In the lab, ZnSe0.8S0.2 (P63mc) shows a band gap of 2.84 eV (nanostructure, UV-vis absorption edge). At the HSE06 level, ordered ZnSe₀.₈S₀.₂ (No. 160) shows a computed smallest valence-to-conduction band separation at the same k-point of 2.46 eV.

At the r2SCAN level, Ba₂V₂O₇ (barium pyrovanadate) (No. 2) shows a formation energy per atom of -3.05 eV atom⁻¹.

At the LDA against the same mixture relaxed again level, GaBeCuSe₃ (No. 8) (compare: mixture) shows an E(compound) − E(competing-phase mixture) in DFT-LDA of 26 meV/atom.

According to r2SCAN, a (111)-oriented full-Heusler BiTlLi₂ surface has a surface energy of 0.34 J m⁻².

According to r2SCAN, a (210)-oriented Au₃NaO₄ surface (No. 223) has a surface energy of 0.74 J m⁻².

According to r2SCAN, In₅Ni₃Tm₂ (No. 36) has a bulk modulus of 94 GPa.

At the r2SCAN level, a (011̄2)-oriented AuAg surface (No. 166) shows a surface energy of 0.88 J m⁻².

According to r2SCAN, the (301) surface of Sr2RuNbO6 (I4/m) has a surface energy of 1.46 J m⁻².

According to r2SCAN+U, V₂Cu₂CaO₈ (No. 14) has a bulk modulus of 75 GPa.

At the r2SCAN+rVV10 level, the (103) surface of CON₆ (carbonyl diazide) (No. 62) shows a surface energy of 0.14 J m⁻².

According to r2SCAN+U, CuCrO₄ (copper(II) chromate) (No. 2) has a crystal density of 3.98 g/cm^3 and an energy relative to the most stable decomposition products of -35 meV/atom.

According to r2SCAN, Sr4CoNbO8 (Cmmm) has a net magnetic moment μ of 0.00 Bohr magnetons per atom.

According to r2SCAN+rVV10, SiTe (R3m) has a bulk modulus of 43 GPa.

At the r2SCAN level, a (110)-oriented Al₁₁Mn₄ surface (No. 2) shows a workfunction of 4.02 eV.

At the r2SCAN level, Np₂O₂S (No. 164) shows a formation energy per atom of -3.15 eV atom⁻¹.

At the G0W0 with spin-orbit coupling level, Sn₂Zn₂As₃P (No. 5) shows a computed band gap of 0.81 eV.

At the r2SCAN level, BaVO3 (P-3m1) shows a net magnetic moment μ of 0.00 Bohr magnetons per atom.

According to derived from DFT (r2SCAN), BaDyCuTe3 (Cmcm) (remark: 4f levels left out) has a r²SCAN bandgap before the G₀W₀ correction of 0.81 eV.

At the a learned potential, at 300 K with vibrations, on a structure that the potential relaxed and DFT didn't level, BiLa₄Te₃ (No. 139) shows a MLIP atomic volume at 300 K with phonon contributions of 33.84 Å3/atom.

At the PBEsol+DMFT at 600 K with a fixed double counting, paramagnetic level, WV (No. 221) (double counting: fixed, kelvin: 600) shows a gap in the paramagnetic DMFT spectral function of 0.0 eV, a DMFT mass enhancement of 1.11, a Sommerfeld coefficient γ per formula unit from DMFT of 4.6 mJ/(mol K²), a largest long-lived local moment along one axis in paramagnetic DMFT of 0.10 μB and a maximum root-mean-square z component of the instantaneous local moment in DMFT of 1.78 μB.

According to r2SCAN, the (20-1) surface of TaCo2B2 (C2/m) has a workfunction of 4.41 eV.

At the r2SCAN level, GaFe₃Mg₂ (No. 194) shows a crystal density of 5.23 g/cm^3, an energy relative to the most stable decomposition products of 103 meV/atom, a cohesive energy per atom of 3.36 eV atom⁻¹ and a total density of states (TDOS) at EF of 0.59 per eV per atom.

According to r2SCAN, NiScH₃ (No. 63) has a G-modulus of 71 GPa and an E-modulus of 179 GPa.

Experimentally, In2Ge2O7 (C2/m) has a volume of 12.73 Å³/atom (300 K, diffraction). According to r2SCAN, In₂Ge₂O₇ (indium germanate) (No. 227) has a volume per atom of 10.5 Å3/atom.